DFT results

formula; space group; case; theory; remark; result; experimental value
ZrNiSi2; P4mm; -; DFT-PBEsol; -; ΔHf -0.6 eV atom⁻¹; -
Hf2Co; I4/mcm; -; DFT (r2SCAN); -; "phonon-limited in-plane resistivity ρab at 300 K 78.45 uOhm cm; ρc (phonon-limited, 300 K) 94.72 uOhm cm; EPC constant λ 0.977; electron mean free path (EMFP) at 300 K 2.010 nm"; -
CaMnF6; R-3; under biaxial strain of +1.5% in the (0001) plane, other dimensions fixed; HISS; -; net spin moment 0.4 Bohr magnetons per atom; -
Ba3CaRu2O9; P-3m1; -; AM05; doubtful: it includes the strain energy of another functional's geometry; ΔHf -2.3 eV atom⁻¹; -
Sr2SiO4; Fddd; -; DFT (r2SCAN); -; "frequency of the lowest Γ-point optical mode (negative values denote imaginary frequencies) 66.24 1/cm; direction-averaged lattice contribution to the thermal conductivity at 300 K 4.524 W/(m·K); directionally averaged lattice thermal conductivity at 300 K without isotope scattering 4.545 W/(m·K)"; -
ZrCuAl2; P4/mmm; -; AM05; -; "density of states within about 0.2 eV of the Fermi energy 0.390 states/eV per atom; Fermi velocity averaged over the Fermi surface 5.482 10⁵ m/s"; -
Ti4Pt4In2BiSb; I-4; +4.5% axial strain in the [110] direction; DFT-PBEsol; -; mean atomic volume 20 Å³ per atom; -
Pb2IrO3; Immm; -; HSEsol; without LO-TO splitting; top zone-centre optical mode 807 1/cm; -
BaCa2F6; Immm; -; DFT-PBEsol; -; ΘD (elastic) 368.9 K; -
BaGa3Sn; I4mm; -; DFT (r2SCAN); -; density of states within about 0.2 eV of the Fermi energy 0.233 states/eV per atom; -
AgCu8; I4/mmm; ε_biax = +1.6% in the (001) plane; BEEF-vdW; doubtful; strain energy per atom 1.796 meV atom⁻¹; -
Sc2RuNi; P4/mmm; -; hybrid DFT (HSE06); -; frequency of the lowest Γ-point optical mode (negative values denote imaginary frequencies) 144.6 1/cm; -
In5GaP4Bi2; P3m1; -; DFT (r2SCAN); without LO-TO splitting; top zone-centre optical mode 335 1/cm; -
3R-MoSSe; R3m; -; r2SCAN+rVV10; -; calculated band gap Eg 0.9 eV; MoSSe (P3m1): optical gap 1.78 eV (film, 1 layer, 0 K, photoluminescence of the neutral exciton)
TiPdAuIn; F-43m; -; DFT (LDA); -; "density of states within about 0.2 eV of the Fermi energy 0.572 states/eV per atom; Fermi velocity averaged over the Fermi surface 4.188 10⁵ m/s"; -
Cs2KLa3Te3Se3; P1; -; DFT (r2SCAN); -; mean Se–neighbor distance (3 nearest neighbors) 3.041 angstrom; -